Formula; Space group; Case; experimental value; Theory; Remark; Result
Ta3Br6Cl2; -; sheet; -; LDA; doubtful; workfunction 4.14 eV
MgPbO3(11-20); #161; 8.1 Å film; -; MACE-MPA-0+D3(BJ) (machine-learned potential); -; γ_surf 1.36 J m-2
LiBaBi(10-10); #189; 14.5 Å film; -; LDA; doubtful: it includes the strain energy of another functional's geometry; γ_surf 0.64 J m-2
TiSi; -; (100) thin film, about 7 Å thick; -; GGA-PBEsol; -; near-Fermi-level density of states (DOS, window half-width ≈ 0.2 eV) 0.695 states/eV per atom
CdSnS2; #160; -; -; PBE0@PBE; -; theoretical Eg^dir 1.966 eV
InGa7N8; P3m1; neutral In-on-Ga antisite (site 7 of 7), 48-atom cell, from the pure elements; -; PBEsol+D3; doubtful: it includes the strain energy of another functional's geometry; defect formation enthalpy ΔHf 1.71 eV
β-InSe; #194; 2D sheet, 3 layers; InSe (P63/mmc): band gap 1.34 eV (as the energy of the lowest free exciton, at 17 K, by optical absorption, on a single crystal); PBE+D3(BJ); -; theoretical electronic band gap 0.88 eV
full-Heusler TiCo2Sn; -; neutral Sn-on-Ti antisite defect (SnTi), 32-atom cell; -; GGA-PBEsol; doubtful; "near-Fermi-level density of states (DOS, window half-width ≈ 0.4 eV) 0.588 states/eV per atom; spin polarization near the Fermi level -3.84 %"
PbFI; -; neutral I monovacancy (VI) in a sheet, under +1.5% of biaxial strain in its plane, 24-atom cell, from the pure elements; -; GGA-PBE; -; defect formation enthalpy ΔHf 2.59 eV
rutile VO2; -; -; volume 9.77 Å³/atom (diffraction); GGA-PBE; -; atomic volume 10.0 Å^3/atom
HfO2(100); #29; 10.4 Å film; -; SCAN; doubtful: it includes the strain energy of another functional's geometry; γ_surf 1.54 J m-2
NiZnAs2Te2; #31; -; -; GGA-PBEsol; -; "near-Fermi-level density of states (DOS, window half-width ≈ 0.4 eV) 0.262 states/eV per atom; G_VRH 17.97 GPa; E_VRH 48.51 GPa; Poisson's ratio νH in the Hill approximation 0.350; speed of sound (longitudinal, polycrystalline) 3.602 km/s; S-wave velocity of the polycrystalline material 1.732 km/s"
cubic Laves phase SrPd2; Fd-3m; neutral Sr vacancy, 24-atom cell; -; GGA-PBEsol; -; near-Fermi-level density of states (DOS, window half-width ≈ 0.4 eV) 0.435 states/eV per atom
LiIO3; P63; neutral I vacancy, 30-atom cell; -; GGA-PBEsol; -; "total spin magnetic moment of the cell 1 μB; highest spin moment of any atom 0.268 μB"
AgSnTeSe; #160; -; -; WC; doubtful: it includes the strain energy of another functional's geometry; formation enthalpy -0.24 eV/atom
In2AlGaO6; R3; -; -; LDA; doubtful: it includes the strain energy of another functional's geometry; formation enthalpy -2.33 eV/atom
HfNiSi; #216; -; -; GGA-PBE; -; theoretical electronic band gap 0.68 eV
zinc-blende HgSe; F-43m; -; volume 28.07 Å³/atom (diffraction); SevenNet-l3i5 (machine-learned potential); -; atomic volume 30.9 Å^3/atom
ordered Al1.5Ga0.5O3; #8; Pb on the Al site (PbAl) (site 1 of 3), 1 in 9; -; r²SCAN; doubtful: it includes the strain energy of another functional's geometry; substitution energy 7.45 eV
TaSiC2(11-20); #160; 6.4 Å film; -; GGA-PBEsol; -; electron affinity χ 4.16 eV
TaMnFe4; #186; -; -; RPBE; -; "near-Fermi-level density of states (DOS, window half-width ≈ 0.4 eV) 1.135 states/eV per atom; spin polarization near the Fermi level -7.10 %; highest spin moment of any atom 2.966 μB"
β-ZnP2(001); -; 7.4 Å film; -; GGA-PBE; -; γ_surf 0.68 J m-2
MoN; #194; -; MoN (phase not stated): formation enthalpy -17 kcal/mol; SevenNet-l3i5 (machine-learned potential); -; formation enthalpy -0.42 eV/atom
B2NP(11-20); #156; 8.7 Å film; -; optB88-vdW; doubtful: it includes the strain energy of another functional's geometry; γ_surf 0.13 J m-2
MgAlB4(100); #71; 4.6 Å film; -; LDA; -; workfunction 4.92 eV
ordered TiSi0.75Ge0.25; #10; neutral Si monovacancy (VSi) (site 2 of 3), 32-atom cell, from the pure elements; -; LDA; doubtful: it includes the strain energy of another functional's geometry; defect formation enthalpy ΔHf 2.13 eV
GaSe; -; 2D sheet; -; PBE+D4; -; electron affinity χ 4.02 eV
CoPt2Cu; #47; -; -; r²SCAN; -; "near-Fermi-level density of states (DOS, window half-width ≈ 0.4 eV) 0.600 states/eV per atom; spin polarization near the Fermi level -39.47 %; highest spin moment of any atom 2.181 μB"
IrPdSi2(100); #31; 7.0 Å film; -; SevenNet-0 (machine-learned potential); -; γ_surf 0.95 J m-2
Ni2In3; -; (0001) thin film, about 10 Å thick, with Ge for the outermost In; -; LDA; -; "avg. NN distance rNN 2.503 Å; vertical distance between the top and bottom atoms 8.340 Å; minimum distance d_min from a substitution site to any atom in the rest of the slab 2.383 Å"
Ge4H; -; 2D sheet; -; r²SCAN; -; theoretical electronic band gap 0.41 eV
Zr2PtSe2S4; -; 2D sheet; -; LDA; -; ionisation energy 6.22 eV